First-principles data

Task: estimate the B3LYP result for delafossite PdCrO₂ (remark: in its own antiferromagnetic order).
Answer: net magnetic moment μ 0.00 μ_B/atom

Experiment gives MgTiO3 (R-3) a bulk modulus of 161 GPa (single crystal, high-pressure single-crystal X-ray diffraction).
Task: estimate the MS2 result for geikielite (MgTiO3) [R-3].
Answer: bulk modulus B 180 GPa

Measurements on Nb4AlC3 (P63/mmc) find a = 3.123, c = 24.109 Å (413 MAX phase).
Task: estimate the PBE+D3 result for hexagonal niobium aluminum carbide (Nb₄AlC₃) [#194].
Answer: a 3.120 Å and c lattice constant 24.059 Å

In experiments on MoO3 (Pnma), the volume is 12.68 Å³/atom (diffraction).
Task: estimate the DFT-LDA result for alpha-molybdenum trioxide.
Answer: mean atomic volume 12.0 Å3/atom

Measurements on BiMnO3 (monoclinic perovskite, C2) find an ordered moment of 3.2 μB (for Mn, 20 K, neutron powder diffraction).
Task: estimate the r2SCAN+D4 result for BiMnO3 [C2/c].
Answer: spin magnetic moment of Mn 3.80 μ_B

Task: estimate the vdW-DF3-opt2 result for tetragonal lanthanum copper oxyselenide (LaCuOSe) [#129].
Answer: formation energy per atom -2.12 eV atom⁻¹

Measurements on KI (Fm-3m) find a volume of 43.78 Å³/atom (diffraction).
Task: estimate the PBE0 result for B1 potassium iodide.
Answer: mean atomic volume 45.6 Å3/atom

In experiments on NiSi (Pnma), the formation enthalpy is -86.3 kJ/mol.
Task: estimate the r2SCANh result for B31 nickel monosilicide.
Answer: formation energy per atom -0.50 eV atom⁻¹

Experimentally, CuN3 (I41/a) has a formation enthalpy of 0.728 eV/atom.
Task: estimate the DFT (r2SCAN) result for CuN3 [I41/a].
Answer: formation energy per atom 0.59 eV atom⁻¹

As measured, Cu2GeS3 (Cc) has a band gap of 1.59 eV (exciton photoluminescence).
Q: What does CAM-B3LYP give for monoclinic copper germanium sulfide (at the r2SCAN geometry)?
A: The computed minimum direct band gap is 3.79 eV.

Experimentally, V (Im-3m) has a shear modulus of 48 GPa (bcc), a Young's modulus of 127 GPa, a Poisson's ratio of 0.36 (293 K), a C11 of 230 GPa (bcc, single crystal) and a C12 of 119 GPa (bcc).
Q: What does BEEF-vdW give for cubic vanadium (V) [#229]?
A: The isotropic shear modulus is 33.4 GPa, the aggregate Young's modulus is 94.5 GPa, the Poisson's ratio (polycrystalline average) is 0.414, the c11 is 264 GPa, the c12 is 142 GPa and the c13 is 142 GPa.

Task: estimate the DFT (r2SCAN) result for rhodochrosite (manganese carbonate).
Answer: atomization energy per atom 5.61 eV atom⁻¹

In experiments on Hf5Sn3 (P63/mcm), the volume is 21.79 Å³/atom (diffraction).
Q: What does r2SCAN+D3 give for hexagonal Hf₅Sn₃ intermetallic [#193]?
A: The mean atomic volume is 21.5 Å3/atom.

When LiGaO2 (Pna21) is measured, the band gap is 5.2 eV.
Q: What does QSGW with the vertex give for beta-lithium gallate (at the r2SCAN geometry)?
A: The computed minimum direct band gap is 7.34 eV.

In the lab, GaP (F-43m) shows a longitudinal speed of sound of 6.3 km/s, a transverse speed of sound of 3.75 km/s and a Debye temperature of 436 K (calorimetric, low-temperature limit).
Task: estimate the DFT (r2SCAN) result for zinc-blende gallium phosphide.
Answer: longitudinal sound speed 6.32 km s⁻¹, speed of sound (shear) 3.75 km s⁻¹ and θ_D 450 K

Measurements on CrBr3 (R-3) find an ordered moment of 2.74 μB (rhombohedral layered, for Cr, 6 K, neutron powder diffraction).
Q: What does DFT (r2SCAN) give for rhombohedral chromium tribromide (CrBr₃) [#148]?
A: The spin magnetic moment of Cr is 2.86 μ_B.